Simulation summary

DFT-PBEsol gives pyrite-type zinc diselenide (-1% uniaxial strain along [110]) a computed band gap of 0.63 eV.
DFT-PBEsol gives Ga3AsSb2 [I-4m2, no. 119] (-1.5% biaxial strain in the (001) plane) a computed band gap of 0.00 eV.
DFT (LDA) predicts that ordered Si0.375Ge0.625 [Cm, no. 8] (+1.5% biaxial strain in the (001) plane, other dimensions held) (remark: doubtful: the gap is so narrow that the bands may be crossed or inverted) has a computed band gap of 0.12 eV.
DFT-r2SCAN predicts that ordered Ge1.5Si1.5N4 [Cc, no. 9] (+4.5% shear strain between [010] and [001]) has a computed band gap of 3.88 eV.
Experimentally, WO3 (P6/mmm) has a band gap of 2.81 eV (nanostructure, UV-vis diffuse reflectance). LAK predicts that h-tungsten trioxide [P6/mmm, no. 191] has a computed band gap of 1.13 eV.
DFT-PBEsol gives KLaTi2O6 [Amm2, no. 38] (+1% biaxial strain in the (001) plane) a computed band gap of 1.86 eV.
DFT-PBEsol predicts that RuCoAl2 [P4/mmm, no. 123] (P4/mmm order with 33% unlike pairs) has a computed band gap of 0.00 eV.
revTPSS gives ZrPb [Pnma, no. 62] a computed band gap of 0.00 eV.
In experiments on AlP (F-43m), the band gap is 2.45 eV (zincblende, 298 K, indirect). DFT-HSE06 gives zinc-blende aluminum phosphide [F-43m, no. 216] a computed band gap of 2.29 eV.
DFT-r2SCAN gives Sr2TiSnO6 [Fm-3m, no. 225] a computed band gap of 3.68 eV.
r2SCAN+rVV10 predicts that cobalt(II) fluoride (CoF2) [P42/mnm, no. 136] has a computed band gap of 1.73 eV.
PBE0@PBE gives Ca4HfN4 [P-1, no. 2] a computed band gap of 2.91 eV.
GW (G₀W₀@PBE) predicts that zinc silicon nitride (ZnSiN2) [R-3m, no. 166] has a computed band gap of 3.41 eV.
GW (G₀W₀@PBE) gives ordered Sc0.25Ga0.25Al0.5N [P-42m, no. 111] a computed band gap of 4.20 eV.
PBE0 predicts that Sc2YGaN4 [Pmmm, no. 47] has a computed band gap of 2.33 eV.
When GaAlO3 (alloy, R-3c) is measured, the band gap is 6.45 eV (film, XPS energy-loss onset). HSE06@PBE predicts that GaAlO3 [Cm, no. 8] (-1% biaxial strain in the (010) plane) has a computed band gap of 4.89 eV.
AM05 predicts that Li2TaSbO6 [R-3] has a computed band gap of 2.67 eV.
PW91 gives Ge2InSbTe5 [Cm, no. 8] (+4.5% biaxial strain in the (100) plane) a computed band gap of 0.23 eV.
GW (G₀W₀@PBE) gives Sc2AlN3 [Immm] a computed band gap of 1.54 eV.
DFT-r2SCAN predicts that Ti3Mo3C2N4 [P-3m1, no. 164] (on the lattice of Hf3Mo3C2N4) has a computed band gap of 0.00 eV.
optB88-vdW gives ZrSiC2 [P63mc] a computed band gap of 0.89 eV.
DFT-HSE06 gives lead zirconate (PbZrO3) [Pm-3m, no. 221] (at 5 GPa) a computed band gap of 3.48 eV.
PBE+D3(BJ) predicts that NbMoS4 [P-6m2, no. 187] (+1.5% uniaxial strain along [11-20], other dimensions held) has a computed band gap of 0.00 eV.
DFT-PBEsol gives ordered In0.75Ga0.25S [I422, no. 97] (at 0.5 GPa) a computed band gap of 0.15 eV.